compound	space group	case	experiment	functional	remark	result
cyclohexaselenium (elemental selenium)	-	1.5 GPa	Se (trigonal, P3121) at ambient pressure: hole mass 1.4 m_e (density-of-states)	r2SCAN+D3(BJ)	doubtful	hole mass (harmonic mean over directions) 1.793 m_e
Cs2SrSnGeSe4	Cm	-	-	mBEEF	doubtful: it includes the strain energy of another functional's geometry	energy of formation -1.14 eV per atom
C13H6F3I2N	P212121	-	volume 13.91 Å³/atom (120 K, diffraction)	PET-OMAD-S+D3(BJ) (machine-learned potential)	doubtful: it relaxed to a cell whose proportions differ from the given one's by over 8%	volume 12.8 Å³ per atom
PbAlFe₁₄	Cmmm	-	-	GAM	-	density of states within about 0.4 eV of the Fermi level 0.738 states/eV per atom; spin polarisation near the Fermi level -53.06 %; largest spin moment on one atom 2.719 μB
Ni₇Co₂MoW₂	C2/m	under biaxial strain of -3% in the (010) plane	-	EAM (force field)	doubtful: it relaxed to a cell whose proportions differ from the given one's by over 8%	volume 11.5 Å³ per atom
Cs2Rb2HgSb2	R-3m	+2% biaxial strain in the (0001) plane	-	DFT-PBEsol	-	volume 52.2 Å³ per atom
Au₃Sr₄Sb	I4/mmm	-	-	DFT-r2SCAN	-	volume 29.2 Å³ per atom
SnSb₃	Pmm2	-	-	DFT-r2SCAN	-	density of states within about 0.2 eV of the Fermi level 0.326 states/eV per atom; energy relative to the R-3m structure 17.06 meV/atom
manganese silicon telluride	P3̄1c	-	ordered moment 4.2 μB (single crystal, for Mn, 4 K, single-crystal neutron diffraction)	DFT-HSE06	not the ground state	largest spin moment on one atom 4.522 μB
Fe₃Sn	Pm3̄m	-	-	SevenNet-0 (machine-learned potential)	-	shear modulus (Hill average) 61.89 GPa; Young's modulus (Hill average) 163.9 GPa; elastic constant C11 209.6 GPa; elastic constant C12 128.0 GPa; elastic constant C44 81.82 GPa; Poisson's ratio (Hill average) 0.324
GaBAs₂	R3m	-	-	PET-OMat-S (machine-learned potential)	-	bulk modulus 84 GPa
Pb3Cd2S3Te2	R3m	-	-	WC	-	computed smallest direct gap 0.866 eV
C₉H₁₄F₆N₂O₄	P2₁	-	-	HSE06+D3(BJ)	-	computed band gap 6.71 eV
NaC9H7O7	P-1	-0.5% uniaxial strain along [001]	-	DFT-r2SCAN	doubtful	hole mass (harmonic mean over directions) 2.631 m_e
W₃S₂Se₂Te₂	P3m1	-	-	TASK	-	computed smallest direct gap 1.678 eV
CS₁₄	R3̄m	-	-	r2SCAN+rVV10	-	mean electron mass 0.67 electron masses
Mn₂Hg₂SeTe₃	P3m1	with the lattice vectors of Hg₂Zn₂SeTe₃	-	DFT-r2SCAN	-	net moment 1.25 μB per atom
In₂Al₆N	Fm3̄m	-	-	PET-OMat-S (machine-learned potential)	-	volume 17.4 Å³ per atom
Cu₆LuN₈	Fm3̄m	with the lattice vectors of LuCu₆O₈	-	SevenNet-l3i5 (machine-learned potential)	-	longitudinal speed of sound in a polycrystal 5.348 km/s; transverse speed of sound in a polycrystal 1.513 km/s; elastic Debye temperature 217.1 K
EuMg2La	Fm-3m	-	-	SOGGA	-	net moment 1.85 μB per atom
FeCuLuBaO₅	P4mm	-	-	DFT (LDA)	not the ground state	energy of formation -2.36 eV per atom
C₆H₁₄N₂Te₁₀	P1̄	-2.4% [100] uniaxial strain	-	PBEsol+D3	-	computed smallest direct gap 0.747 eV
Ga₂MgTe₄	Aem2	-	-	DFT-PBEsol	-	mean electron mass 0.25 electron masses
Al₄Ni₃Ru₂Nb	P4mm	-	-	SevenNet-0 (machine-learned potential)	without LO-TO splitting	top optical phonon 360 cm⁻¹
Ru₂Ba₄SO₇	C2/m	-	-	DFT-HSE06	-	volume 16.3 Å³ per atom
Hf3Zr2Co2	C2/m	-	-	DFT-PBEsol	-	energy of formation -0.28 eV per atom
PtNi2CuRu4	P4mm	-	-	DFT-PBEsol	-	elastic constant C33 333.2 GPa; elastic constant C44 186.2 GPa; Poisson's ratio (Hill average) 0.308; longitudinal speed of sound in a polycrystal 5.889 km/s; transverse speed of sound in a polycrystal 3.101 km/s; elastic Debye temperature 443.2 K
AlIn₆P₃As₄	R3m	-	-	DFT-r2SCAN	-	volume 21.3 Å³ per atom
Ir₇Sb	Fm3̄m	-	-	DFT-PBEsol	-	volume 14.7 Å³ per atom
Hg₅Zn₃Se₄Te₄	P3m1	Cm ordered phase, 50% dissimilar pairs	-	SOGGA11	-	energy of formation -0.34 eV per atom
GaAgZr	P6₃/mmc	-	-	optB88-vdW	-	density of states within about 0.2 eV of the Fermi level 0.771 states/eV per atom
TiZrSr₂O₆	P4/mmm	-	-	DFT-PBEsol	doubtful	hole mass (harmonic mean over directions) 1.373 m_e